Simulation summary

Measurements on unstrained Al2O3 (sapphire, R-3c) find a band gap of 8.86 eV (perpendicular orientation). Al$_{2}$O$_{3}$ (aluminum oxide) in R3m (+0.8% uniaxial deformation along [0001]) was studied in rSCAN, where its theoretical band-gap energy equals 4.78 eV.

When Li2MoF6 (P42/mnm) is measured, the volume is 11.21 Å³/atom (diffraction). Within MACE-MPA-0 (machine-learned potential), trirutile-type lithium hexafluoromolybdate(IV) is found to have a mean atomic volume of 12.0 Å3/atom.

Ta3CN2 in Amm2 (+1.6% uniaxial strain along [100]) was studied in PBEsol (remark: doubtful: the average over energy may be far from the value at the Fermi level itself, and can even change the other way), where its DOS near E$_{F}$ (about ±0.2 eV) equals 0.224 states/eV per atom.

Within SevenNet-l3i5 (machine-learned potential), Ga$_{4}$PAsSb$_{2}$ in Pm is found to have a G$_{VRH}$ of 26.13 GPa, a Young's modulus (Voigt–Reuss–Hill average) of 67.05 GPa, a Voigt-Reuss-Hill Poisson ratio ν$_{VRH}$ of 0.283, an empirically estimated Vickers hardness of 3.946 GPa, a polycrystalline longitudinal elastic wave velocity v$_{l}$ of 4.112 km s⁻¹ and a polycrystalline shear wave velocity of 2.263 km s⁻¹.

Within HSE06@PBE, Al$_{2}$GaP$_{2}$As in P3m1 (+1% uniaxial deformation along [11$\bar{2}$0]) is found to have a theoretical band-gap energy of 1.82 eV.

In the lab, InGaO3 (β-Ga2O3 type, C2/m) shows a band gap of 3.3 eV (approximate). Within r2SCAN, InGaO$_{3}$ in R$\bar{3}$ is found to have a theoretical band-gap energy of 2.39 eV.

Within HSE06, Zr3S4Se2 in P-3m1 is found to have a theoretical minimum direct band gap of 1.754 eV.

ordered InP$_{0.75}$Sb$_{0.25}$ in Cm was studied in PBEsol, where its ⟨d$_{NN}$⟩ (In site, 4-fold coordination) equals 2.617 Å.

TiGeO$_{4}$ in Cmmm was studied in HSEsol, where its theoretical band-gap energy equals 2.84 eV.

Within HSE03, ordered MnTe$_{0.5}$Se$_{0.5}$ in P3m1 (↑↓↑↓ spin stacking of (11$\bar{2}$0) planes) is found to have a maximum site-projected spin moment of 4.397 Bohr magnetons.

Measurements on Ta (P-421m) find a volume of 18.44 Å³/atom (295 K, diffraction). face-centered cubic tantalum metal was studied in PBEsol, where its mean atomic volume equals 18.1 Å3/atom.

Within PBE, Pb2HfTiO6 in P4/mmm is found to have an orientationally averaged effective hole mass (harmonic average) of 0.437 m₀.